indium pyrosilicate in P2_1/c
functional: DFT-r2SCAN
shear modulus μ: 70 GPa
Young's modulus (Y): 182 GPa

Pr3VO7 in P6_3
functional: DFT-r2SCAN
shear modulus μ: 51 GPa
Young's modulus (Y): 133 GPa

layered lithium chromite in R-3m
functional: DFT-HSE06
magnetization M: 0.00 μB/atom

(110)-oriented Ac2GaAlO6 surface in Fm-3m
functional: DFT-r2SCAN
surface formation energy: 1.46 J m-2

LuPaO4 in C2/m
functional: SCAN
atomic volume: 12.5 Å3/atom

NaGdSi2N4 in I-4
functional: an estimate of Ce³⁺'s light (r2SCAN+U ΔSCF and a learned potential's force constants, scaled to measurement)
predicted energy of the 5d–4f luminescence of Ce³⁺: 2.82 eV

IrAlGe in F-43m
functional: DFT-r2SCAN
magnetization M: 0.00 μB/atom

(122)-oriented ScCu14Al surface in Pmm2
functional: DFT-r2SCAN
remark: on the second side of (122), next to Cu and Sc
E_ads(dissociated NH3, adjacent fragments, r2SCAN): -1.48 eV

Y5HfAl3Si6 in Imm2
functional: DFT-r2SCAN
shear modulus μ: 69 GPa
Young's modulus (Y): 169 GPa

Ga2AlN3 in P-4m2
functional: DFT-HSE06
computed Eg: 3.33 eV
lab value: Ga2AlN3 (alloy, P63mc): band gap 4.09 eV (film, photoluminescence peak)

TlO(OH) in Pmn21
functional: DFT-HSE06
computed direct gap Eg^dir: 1.20 eV

K2SbOF5 in Cm
functional: r2SCAN+rVV10
calculated density: 3.86 g/cm^3
decomposition energy (negative if stable): 16 meV per atom
cohesive energy per atom: 4.00 eV atom⁻¹

Ta3WCo8BeGa3 in Pm-3m
functional: DFT-r2SCAN
ΔHf: -0.25 eV atom⁻¹

rhombohedral C60 polymer (carbon)
functional: r2SCAN+rVV10
magnetization M: 0.00 μB/atom

Hf2TiO6 in C2/c
functional: HSEsol
computed Eg: 5.04 eV

(01-12)-oriented Hf5Al2C3 surface in R-3m
functional: DFT-r2SCAN
electron work function: 3.79 eV

Nb2ZnN in Cmcm, (011) surface
functional: DFT-r2SCAN
surface formation energy: 2.09 J m-2

Pt4Ag3In in R-3m
functional: DFT-r2SCAN
atomic volume: 16.4 Å3/atom

Cs5AsS4F2 in Cm
functional: HSEsol
computed Eg: 3.29 eV

Zn16Ge15BiSb31Te in P1
functional: HSEsol
calculated density: 5.74 g/cm^3
decomposition energy (negative if stable): 41 meV per atom

(112)-oriented ThAu2InAl surface in P4/nmm
functional: RPBE
N adsorption energy (RPBE): -0.82 eV

Na6MgCd8Al8P16 in P1
functional: DFT-HSE06
computed Eg: 2.12 eV

Y13N15 in P4/mmm
functional: DFT-r2SCAN
computed Eg: 0.23 eV

SrNbO3F in Pna2_1
functional: DFT-r2SCAN
atomic volume: 13.9 Å3/atom